Task: estimate the r2SCAN result for a dilute P solute in Ti3B4 in Immm.
Answer: solution enthalpy ΔH_sol of phosphorus -1.77 eV, phosphorus solution energy E_sol at saturation 1.32 eV and P solute misfit volume ΔV 5.7 Å³

Task: estimate the LDA result for the lanthanum palladium silicide LaPd6Si4 in P-6m2, hexagonal.
Answer: volume 15.1 A^3/atom

Q: What does r2SCAN give for L10 NiPt in P4/mmm, tetragonal?
A: The density is 15.94 g/cm^3, the E_hull (compound itself excluded from the hull) is -21 meV/atom and the electronic DOS g(EF) is 1.00 per eV per atom.

Q: What does LDA give for As2Te2S in R-3m, rhombohedral?
A: The volume is 24.0 A^3/atom.

Task: estimate the a search for hops corrected in HSE06 (with a learned potential, which alone relaxed some or all structures) result for scheelite-type strontium molybdate.
Answer: HSE06 diffusion barrier for interstitial copper along the most favourable path 0.958 eV

Task: estimate the r2SCAN+U+rVV10 result for W2O5 (tungsten pentoxide) in P2/m, monoclinic.
Answer: volume 13.4 A^3/atom

Task: estimate the r2SCAN result for the lithium bismuth sulfide LiBiS2 in R-3m, rhombohedral (spin-paired calculation).
Answer: calculated energy band gap 1.76 eV

Experiment gives BaMg2 (P63/mmc) a volume of 34.16 Å³/atom (diffraction).
Q: What does revTPSS give for the Ba-Mg compound BaMg2 in P63/mmc, hexagonal?
A: The volume is 33.0 A^3/atom.

Task: estimate the r2SCAN result for the yttrium copper ruthenium oxide Y16CuRu15O48 in P-1, triclinic (remark: the magnetic order is undecided).
Answer: maximum on-site magnetic moment 0.77 μ_B, μ0M 0.22 T, magnitude of the spin polarisation P at the Fermi energy 100 % and E(lowest non-FM order) − E(FM) 0.0 meV per magnetic atom

Task: estimate the r2SCAN result for a (21-32) slab of Mn-Al compound MnAl3 in P-6m2, hexagonal.
Answer: surface energy 1.29 J/m²

When GaTe (monoclinic, C2/m) is measured, the density is 5.44 g/cm³.
Task: estimate the r2SCAN+rVV10 result for h-gallium telluride.
Answer: density 5.36 g/cm^3, E_hull (compound itself excluded from the hull) -83 meV/atom and cohesive energy Ec 3.16 eV/atom

Task: estimate the r2SCAN result for a (20-1) slab of Na2CN2 (disodium cyanamide) in C2/m, monoclinic.
Answer: surface energy 0.37 J/m²

Q: What does r2SCAN give for the titanium vanadium nitride TiVN2 in P4/mmm, tetragonal?
A: The maximum on-site magnetic moment is 1.44 μ_B, the μ0M is 0.00 T, the magnitude of the spin polarisation P at the Fermi energy is 0.00 % and the E(lowest non-FM order) − E(FM) is -195 meV per magnetic atom.

Task: estimate the r2SCAN result for wolframite indium niobate.
Answer: separation between the STH level and the top of the valence band 1.67 eV and self-trapping energy of the hole polaron 0.568 eV

Q: What does learned potential, on a structure that it relaxed and DFT didn't give for a (11-20) slab of Ba-Sr-Au compound Ba12SrAu7 in R-3, rhombohedral?
A: The E_ads(H) from an ML potential on its own relaxed geometry without DFT relaxation is -0.459 eV, the MLIP adsorption energy of CO at the MLIP-relaxed geometry, without DFT relaxation is -0.93 eV and the MLIP adsorption energy of H relative to that of CO (MLIP-relaxed structure, no DFT relaxation) is 0.47 eV.

Task: estimate the r2SCAN+rVV10 result for GdMg2Ir in Cmcm.
Answer: rigidity modulus 35 GPa and E 90 GPa